DFT results

compound & space group & case & method & remark & result & measured \\
\hline
erlichmanite (OsS$_{2}$) & - & substitutional tantalum impurity at the osmium site (Ta$_\text{Os}$), Ta doping level: 12.5% & SCAN & doubtful: the moment doesn't fit the electron count, so bands are partly filled on this k-mesh & calculated HOMO-LUMO energy gap ΔE$_{HL}$ 0.000 eV & - \\
(1 0 0)-oriented epsilon-Au$_{3}$In surface & - & 9.4 Å slab & DFT-LDA & - & near-Fermi-level density of states (DOS, window half-width ≈ 0.2 eV) 0.408 states/eV per atom & - \\
hcp Co & P63/mmc & under -1.2% of biaxial strain in the (0001) plane & GGA-PBEsol & - & cell length a 2.425 Å; c-axis length 3.987 Å & unstrained Co (hcp, P63/mmc): a = 2.5, c = 4.1 Å (298 K) \\
(1 1 1)-oriented antifluorite Li$_{2}$Se surface & Fm-3m & 3.4 Å slab & PBE0@PBE & - & CBM depth below vacuum 1.11 eV & - \\
β-Sn & I41/amd & (001) surface, 6.5 Å film & GGA-PBE & - & mean NN distance 2.962 Å; vertical distance between the film's topmost and bottommost nuclei 3.850 Å; shortest nearest-neighbor distance 2.962 Å & - \\
GaBAsN & Cm & - & GGA-PBEsol & - & isotropic aggregate V$_{S}$ 4.103 km s⁻¹; Θ$_{D}$ (elastic) 583.1 K & - \\
NaBiCl4 & C2/m & sheet, 2 layers & HSEsol & - & calculated electronic band gap 3.64 eV & - \\
BiTaN$_{2}$S & P-6m2 & neutral sulfur vacancy (V$_\text{S}$) (6-fold site), supercell size: 30 atoms, reference: pure elements & r2SCAN meta-GGA & - & ΔE$_{f}$ 1.27 eV & - \\
(1 0 0)-oriented MgAg$_{3}$ surface & I4/mmm & 6.1 Å slab & PW91 & doubtful: it includes the strain energy of another functional's geometry & E$_{surf}$ 0.87 J m⁻² & - \\
(1 1 0)-oriented TiSi surface & Fm-3m & 10.7 Å slab & GGA-PBE & - & work function Φ 4.21 eV & - \\
In2GaAs3 & P3m1 & (11-20) surface, 8.4 Å film & GGA-PBEsol & - & ionisation energy 4.95 eV & - \\
(0 0 1)-oriented CuP$_{2}$ surface & P2$_{1}$/c & 10.5 Å slab & PBE+D3(BJ) & - & work function Φ 5.31 eV & - \\
InGa4AlN6 & Cm & - & DFT-LDA & - & cell length a 11.81 Å; unit-cell parameter b 3.195 Å; c-axis length 7.629 Å & - \\
Nb$_{2}$CN & P-3m1 & neutral boron at an interstitial site (B$_\text{i}$), supercell size: 48 atoms, reference: pure elements & GGA-PBE & doubtful: it includes the strain energy of another functional's geometry & ΔE$_{f}$ 2.94 eV & - \\
AlBNP & P3m1 & (11-20) surface, 11.1 Å film & r2SCAN meta-GGA & - & E$_{surf}$ 1.38 J m⁻² & - \\
Al$_{4}$N$_{3}$F$_{3}$ & C2 & - & PBE+D3(BJ) & doubtful: it includes the strain energy of another functional's geometry & ΔE$_{f}$ -1.98 eV per atom & - \\
antiferrodistortive SrTiO$_{3}$ & - & - & GGA-PBE & doubtful & hole effective mass (harmonic mean over directions) 1.233 mₑ & - \\
La2BC3 & Amm2 & - & r2SCAN meta-GGA & doubtful: the cell and its end members may not have kept one structure & mixing enthalpy with respect to I4/mmm LaC$_{2}$ and I4/mmm LaB$_{2}$ -50.77 meV/atom & - \\
RhCu$_{3}$Al$_{8}$ & C2 & neutral copper vacancy (V$_\text{Cu}$) (next to 8 Al and 2 Cu), supercell size: 36 atoms, reference: pure elements & PET-OMat-S (machine-learned potential) & - & ΔE$_{f}$ 0.77 eV & - \\
(0 0 1)-oriented rutile MoO$_{2}$ surface & - & 8.0 Å slab & CHGNet 0.3.0 (machine-learned potential) & - & E$_{surf}$ 1.10 J m⁻² & - \\
YNb2V4Sn6 & C222 & - & r2SCAN meta-GGA & - & ΔE$_{f}$ -0.28 eV per atom & - \\
InGaNSb & P3m1 & - & GGA-PBEsol & doubtful & Fermi velocity averaged over the Fermi surface 4.416 10⁵ m/s & - \\
ZrSn$_{3}$S$_{8}$ & R-3m & substitutional selenium impurity at the sulfur site (Se$_\text{S}$) (next to 3 Sn), 1 out of 16 & GGA-PBE & doubtful: it includes the strain energy of another functional's geometry & substitution energy E$_{sub}$ 0.06 eV & - \\
(11-20)-oriented CdHgTe$_{2}$ surface & P3m1 & 9.2 Å slab & DFT-LDA & - & ionisation energy 5.42 eV & - \\
ZnCo$_{2}$S$_{4}$ & I4$_{1}$/amd & substitutional phosphorus impurity at the sulfur site (P$_\text{S}$), 1 out of 16 & GGA-PBE & - & cell length a 6.807 Å; c-axis length 9.636 Å; doped-site bond distance d$_{avg}$, averaged over the 4 nearest neighbours 2.266 Å; relative change in mean atomic volume 0.017 % & - \\
FeB & Cmcm & (001) surface, 7.4 Å film & GGA-PBE & - & near-Fermi-level density of states (DOS, window half-width ≈ 0.2 eV) 0.787 states/eV per atom; spin polarization near the Fermi level -60.81 %; largest on-site spin moment 1.678 Bohr magnetons & - \\
AuGe$_{2}$ & - & (311)-oriented film, thickness ≈ 8 Å & GGA-PBEsol & - & work function Φ 4.55 eV & - \\
Mg$_{2}$Pb & P-3m1 & - & EAM (force field) & - & volume per atom 25.3 Å^3/atom & Mg2Pb (Fm-3m): volume = 26.38 Å³/atom (293 K, diffraction) \\
(0 0 1)-oriented B20 PtAl surface & P2$_{1}$3 & 7.3 Å slab & GGA-PBEsol & - & work function Φ 4.62 eV & - \\
Sn2SSeTe2 & P3m1 & neutral Te vacancy (site 2 of 2), 24-atom cell, from the pure elements & SCAN & doubtful: it includes the strain energy of another functional's geometry & ΔE$_{f}$ 0.21 eV & - \\
(11-20)-oriented BiSb surface & R3m & 8.9 Å slab & GGA-PBEsol & - & CBM depth below vacuum 4.24 eV & - \\
epsilon-Ag3Sn & Pmmn & (100) surface, 7.3 Å film & GGA-PBE & - & work function Φ 4.34 eV & - \\